DFT results

[vdW-DF-cx] ZnSiN2 (P3m1): energy of formation = -0.75 eV/atom
[WC] InMg (No. 123): volume = 22.6 Å³/atom; vs experimental value: volume 23.03 Å³/atom (diffraction)
[HSE06@PBE] Ge4S2SeTe (No. 6), +3% biaxial strain in the (001) plane: calculated band gap = 1.24 eV
[MACE-MPA-0 (machine-learned potential)] AlGa3As2Sb2 (No. 160): shear modulus (Hill average) = 26.16 GPa, Young's modulus (Hill average) = 67.27 GPa, elastic constant C11 = 91.92 GPa, elastic constant C12 = 33.74 GPa, elastic constant C13 = 28.42 GPa, elastic constant C33 = 106.9 GPa
[DFT (LDA)] ScInN2 (C2/m): energy of formation = -1.18 eV/atom
[PBE+U] Hf2LaNaO6 (No. 123) (remark: doubtful): mean electron mass = 1.29 m_e
[PBE+D3(BJ)] MgSnO2 (No. 99), at 4 GPa: volume = 15.0 Å³/atom
[DFT-r2SCAN] Cd2Ni3Co3C2 (No. 99): calculated band gap = 0.00 eV
[PBEsol+U] CoFeF4 (No. 65): largest spin moment on one atom = 3.428 μB
[rev-vdW-DF2] PbCuLa (No. 194): calculated band gap = 0.00 eV
[DFT-PBEsol] Y2NClI2 (No. 115): density = 5.274 g/cm³, mean distance to the nearest neighbour = 2.838 Å, lattice constant a = 4.757 Å, lattice constant c = 6.694 Å, mean distance from the Y site to its 4 nearest neighbours = 2.625 Å
[DFT-PBE] HfTiSi4 (No. 22): density = 6.131 g/cm³, mean distance to the nearest neighbour = 2.595 Å, lattice constant a = 4.944 Å, lattice constant b = 8.479 Å, lattice constant c = 8.754 Å, mean distance from the Hf site to its 10 nearest neighbours = 2.758 Å
[PET-OMat-S+D3(BJ) (machine-learned potential)] AlBNAs (No. 187), -1% uniaxial strain along [11-20]: energy relative to the unstrained cell = 1.556 meV/atom, uniaxial stress, positive in tension = -3.360 GPa
[DFT-PBEsol] SnPbBa2O6 (No. 225) (remark: without LO-TO splitting): top optical phonon = 708 cm-1
[PET-OMat-S (machine-learned potential)] Ti2Te2P, two-dimensional (2D) nanosheet: energy of formation = -0.94 eV/atom
[DFT-PBE] MoWO6 (No. 99): volume = 14.4 Å³/atom
[TPSS] PtIrGe2 (No. 31): density of states within about 0.2 eV of the Fermi level = 0.147 states/eV per atom
[DFT-PBEsol] Ti9Nb (P-6m2), +3% uniaxial strain along [0001]: density of states within about 0.2 eV of the Fermi level = 1.254 states/eV per atom, energy relative to the unstrained cell = 6.454 meV/atom, uniaxial stress, positive in tension = 4.604 GPa
[DFT (LDA)] magnesium titanium trioxide (No. 99): calculated smallest direct gap = 3.140 eV; vs experimental value: MgTiO3 (geikielite, R-3): band gap 3.7 eV
[DFT-r2SCAN] TaNbN2 (P-6m2): density of states within about 0.2 eV of the Fermi level = 0.045 states/eV per atom
[DFT-r2SCAN] high quartz (silicon(IV) oxide), +1% uniaxial strain along [0001] (remark: doubtful): hole mass (harmonic mean over directions) = 2.615 m_e
[DFT-PBE] Sr2TiSnO6 (P4/m), -2.25% biaxial strain in the (110) plane: mean electron mass = 0.47 m_e
[DFT-PBE] SnGeSeS3 (No. 1), -1.5% uniaxial strain along [001], other dimensions held (remark: doubtful): hole mass (harmonic mean over directions) = 0.790 m_e
[MACE-MPA-0+D3(BJ) (machine-learned potential)] Mo2Se3Te (No. 25), -2.25% biaxial strain in the (010) plane: energy relative to the unstrained cell = 12.46 meV/atom, mean in-plane stress, positive in tension = -4.306 GPa